rVV10 run on CClAs in I4mm, tetragonal finished: lowest zone-center optical phonon frequency (negative if imaginary) = 59.90 cm^-1
PBEsol run on AuEu in Cmcm, orthorhombic, under biaxial strain of +1.6% in the (001) plane finished: DOS within ~0.2 eV of E_F = 2.238 states/eV per atom, mean magnitude of the group velocity on the Fermi surface = 1.460 10⁵ m/s, degree of spin polarisation around E_F = 75.10 %, maximum local spin moment = 6.578 μ_B, E_strain = 2.109 meV atom⁻¹, average of the two in-plane principal stresses (tension taken as positive) = 1.008 GPa
HSE06 run on Ru2La3Ge3 in C2/m, monoclinic, under biaxial strain of +1% in the (010) plane finished: atomic volume = 24.1 A^3/atom
optPBE-vdW run on MoTa7 in P4/mmm, tetragonal, under biaxial strain of +1% in the (001) plane (remark: doubtful) finished: E_strain = 2.413 meV atom⁻¹
rev-vdW-DF2 run on β-tellurium dioxide in Pbca, orthorhombic, -1.6% uniaxial strain parallel to [001] finished: electron effective mass m* = 0.48 m0
mBEEF run on Al6Ga2Ir in P-62m, hexagonal finished: DOS within ~0.2 eV of E_F = 0.296 states/eV per atom
optPBE-vdW run on Mo2CrTiC2N2 in P-3m1, trigonal finished: DOS within ~0.4 eV of E_F = 0.464 states/eV per atom, degree of spin polarisation around E_F = -1.69 %, maximum local spin moment = 0.484 μ_B
r2SCAN run on GaZnAg6 in P-6m2, hexagonal finished: DOS within ~0.2 eV of E_F = 0.311 states/eV per atom
r2SCAN+D3(BJ)-ATM run on C9H5F3MoO3 in P1, at 8 GPa finished: atomic volume = 9.1 A^3/atom [measured: C9H5F3MoO3 (P1) at ambient pressure: volume = 12.06 Å³/atom (123 K, diffraction)]
MACE-MPA-0 (machine-learned potential) run on Al3CoNi2 in P3m1, trigonal finished: atomic volume = 12.8 A^3/atom
HSE06 run on CdSnSTe in P21/m, on the lattice of PbSnSTe finished: calculated minimum vertical band gap = 0.660 eV
PET-OMAD-S (machine-learned potential) run on Y6WS12 in R-3 (remark: without LO-TO splitting) finished: highest-frequency Γ mode without LO–TO splitting = 402 cm^-1
r2SCAN run on Ti4PtCu3 in Pmm2 finished: density = 8.213 g/cm3, average nearest-neighbor distance ⟨d_NN⟩ = 2.597 Å, unit cell dimension a = 3.157 Å, lattice parameter b = 6.256 Å, c-axis length = 5.909 Å, mean Pt-site bond distance (CN = 14) = 2.839 Å
TPSS run on divanadium carbide in P-3m1, trigonal finished: atomic volume = 10.8 A^3/atom [measured: V2C (Pbcn): volume = 10.99 Å³/atom (diffraction)]
HSE12s+SOC run on ScTaN2O in P4mm, at 10 GPa finished: atomic volume = 12.5 A^3/atom
LDA run on GaCoF6 in R-3, at 10 GPa finished: magnetic moment = 0.50 μB per atom
r2SCAN run on ScKS2 in P6_3/mmc, hexagonal finished: ΔE_f = -2.06 eV/atom
LDA run on FeSc2CaO6 in R-3, rhombohedral finished: DOS within ~0.2 eV of E_F = 0.604 states/eV per atom, degree of spin polarisation around E_F = -100 %, maximum local spin moment = 1.725 μ_B
LDA run on D03 Mn3Ge finished: ΔE_f = -0.09 eV/atom
HSE06 run on Pt4MoNb5 in P4/mmm, tetragonal finished: DOS within ~0.2 eV of E_F = 0.649 states/eV per atom
PBEsol run on InF3 in R-3c, -2% biaxial strain in the (0001) plane finished: electron effective mass m* = 0.49 m0
PBEsol run on Ni3Fe4Pt in C2, monoclinic, +3% uniaxial strain parallel to [100] finished: first-shell Pt bond distance (max.) = 2.610 Å, mean transverse strain ε_trans = -0.935 %
HSE06+D3(BJ) run on C12H12Cl4N2Ni in P-1 (remark: doubtful) finished: harmonic average of the effective mass of holes over crystal directions = 2.919 m0
r2SCAN run on IrCo3Ge4 in C2/m, monoclinic finished: atomic volume = 13.8 A^3/atom
PBEsol run on AgNbHf in I4mm, tetragonal finished: elastic Debye temperature θ_D = 203.6 K
PET-OMat-S (machine-learned potential) run on Fe2SmC2 in I4/mmm, tetragonal finished: bulk modulus = 157 GPa
PBEsol+DMFT run on Hf3MnPd12 in P4/mmm finished: maximum long-time d-shell magnetic moment in the paramagnetic phase = 4.176 μ_B, largest instantaneous d-shell moment m_inst = 4.244 μ_B
optB88-vdW run on CsNa3S2 in P-4m2 finished: calculated minimum vertical band gap = 2.115 eV
PBEsol run on Zn4MgS4Se in Imm2, orthorhombic finished: elastic Debye temperature θ_D = 325.6 K
rVV10 run on C10H16N2S2 in P-1, triclinic, pressurized to 1 GPa finished: harmonic average of the effective mass of holes over crystal directions = 1.659 m0
vdW-DF-cx run on Zn2TlKAs2 in P-3m1, trigonal (remark: doubtful: the gap is so narrow that the bands may be inverted) finished: electron effective mass m* = 0.04 m0
HSE06 run on delafossite AgAlO2 in R-3m finished: unit cell dimension a = 2.889 Å, c-axis length = 18.33 Å, density = 6.277 g/cm3, average nearest-neighbor distance ⟨d_NN⟩ = 1.966 Å, shortest center-to-vertex distance in the O coordination polyhedron = 1.921 Å, first-shell O bond distance (max.) = 2.101 Å [measured: a = 2.887, c = 18.316 Å (3-layer polytype, powder XRD)]